First-principles data

Within DFT (PBE), BaO4Y2 [Cmcm] is found to have a magnetic moment of 0.00 μB/atom.
BaO6P2 [Pc] was studied in r2SCAN meta-GGA, where its atomic volume equals 15.1 Å³/atom. When BaO6P2 (P212121) is measured, the volume is 14.08 Å³/atom (diffraction).
Be17Mn2 [R-3m] was studied in r2SCAN meta-GGA, where its maximum local magnetic moment equals 3.18 μ_B, its μ_0M_s equals 0.39 T, its absolute value of the spin polarization at E_F equals 35 % and its energy gain of the FM state over the most stable alternative spin configuration equals 142 meV per magnetic atom.
Within r²SCAN+U, BF5Mn [C2/c] is found to have a mass density of 2.73 g/cm3.
CW [R-3m] was studied in r2SCAN meta-GGA, where its mass density equals 15.63 g/cm3, its cohesive energy of the solid equals 7.91 eV atom⁻¹ and its total DOS at the Fermi energy equals 0.177 per eV per atom. Experimentally, CW (hexagonal, P-6m2) has a density of 15.8 g/cm³ (X-ray density) and a cohesive energy of 8.31 eV per atom (atomization energy from thermochemical data at 298 K).
Within r²SCAN+U, CoO4P [C2221] is found to have a largest altermagnetic band splitting of 0.27 eV, an average altermagnetic spin splitting of 0.035 eV and an energy by which the lowest altermagnetic ordering is favored over its best non-AM competitor of 6.8 meV per magnetic atom.
O5RuSrV [C2/c] was studied in r2SCAN meta-GGA, where its maximum local magnetic moment equals 0.45 μ_B, its μ_0M_s equals 0.11 T, its absolute value of the spin polarization at E_F equals 37 % and its energy gain of the FM state over the most stable alternative spin configuration equals 14.1 meV per magnetic atom.
Within DFT (PBE), BiVO4 [Cmc21] is found to have an atomic volume of 13.3 Å³/atom. As measured, BiVO4 (Pbcn) has a volume of 13.51 Å³/atom (diffraction).
Within r²SCAN+U+rVV10, CrF3Rb [P3121] is found to have a mass density of 4.33 g/cm3 and a signed distance to the hull of all other phases (positive above) of 42 meV atom⁻¹.
CsNaO [P4/nmm] was studied in HSE06 hybrid DFT, where its calculated min. direct gap equals 3.10 eV.
Sr2CdI6 [P-31m] was studied in r²SCAN+rVV10, where its calculated band gap equals 2.85 eV.
Within r2SCAN meta-GGA, CuF6K2Sc [Fm-3m] is found to have a mass density of 3.39 g/cm3, a signed distance to the hull of all other phases (positive above) of 101 meV atom⁻¹ and a cohesive energy of the solid of 4.63 eV atom⁻¹.
Within r²SCANh, Li4MoO5 [I4] is found to have a calculated min. direct gap of 4.25 eV, a mass density of 3.85 g/cm3 and a signed distance to the hull of all other phases (positive above) of 33 meV atom⁻¹.
Within r2SCAN meta-GGA, FeCo3CuAl3 [R-3m] is found to have a ΔH_f of -0.36 eV atom⁻¹.
BrTe2 [Imm2] was studied in r²SCAN+rVV10, where its atomic volume equals 33.6 Å³/atom. Measurements on BrTe2 (Pnma) find a volume of 31.98 Å³/atom (diffraction).
Within r2SCAN meta-GGA, GaIr4Mg4P [C2] is found to have a ΔH_f of -0.58 eV atom⁻¹.
Within HSE06 hybrid DFT, Cs3PS3 [R3m] is found to have a calculated band gap of 3.36 eV.
Within HSE06 hybrid DFT, K2Se5Tl8 [C2] is found to have a calculated band gap of 0.62 eV.
F6Rb2Sn [Fm-3m] was studied in PBE0, where its magnetic moment equals 0.00 μB/atom.
F6HgPd [R-3] was studied in r²SCAN+rVV10, where its ΔH_f equals -1.56 eV atom⁻¹.
Within r²SCAN+U, double perovskite Ba2InO6Ta is found to have a magnetic moment of 0.00 μB/atom.
C3N2S6 [P1] was studied in r²SCAN+D4, where its atomic volume equals 18.7 Å³/atom.
CrF2O2 [Fdd2] was studied in HSE06 hybrid DFT, where its calculated min. direct gap equals 4.37 eV.
Within r2SCAN meta-GGA, BReSi [I4mm] is found to have an atomic volume of 10.9 Å³/atom.
Within HSE06 hybrid DFT, BePO3F [P21] is found to have a calculated band gap of 8.50 eV.
Within r²SCAN+U, Ba2FeO3 [Pnma] is found to have a maximum local magnetic moment of 3.21 μ_B, a μ_0M_s of 0.00 T and an energy gain of the FM state over the most stable alternative spin configuration of -20 meV per magnetic atom.
Within r2SCAN meta-GGA, CaNi2P2Si [I4/mmm] is found to have an atomic volume of 17.3 Å³/atom.
Within r²SCAN+U, FeMgMo2O8 [C2/m] is found to have a mass density of 4.34 g/cm3 and a signed distance to the hull of all other phases (positive above) of 14 meV atom⁻¹.
Within r2SCAN meta-GGA, Co2H3Mn [I41/amd] is found to have a mass density of 7.29 g/cm3, a cohesive energy of the solid of 3.29 eV atom⁻¹ and a total DOS at the Fermi energy of 0.275 per eV per atom.
Within r2SCAN meta-GGA, BHf2Se [P63/mmc] is found to have a bulk modulus B of 146 GPa.
B3DyO6 [R-3] was studied in r²SCAN+rVV10, where its mass density equals 4.34 g/cm3 and its signed distance to the hull of all other phases (positive above) equals 141 meV atom⁻¹.
BLiO4Zn2 [I-4] was studied in r2SCAN meta-GGA, where its magnetic moment equals 0.00 μB/atom.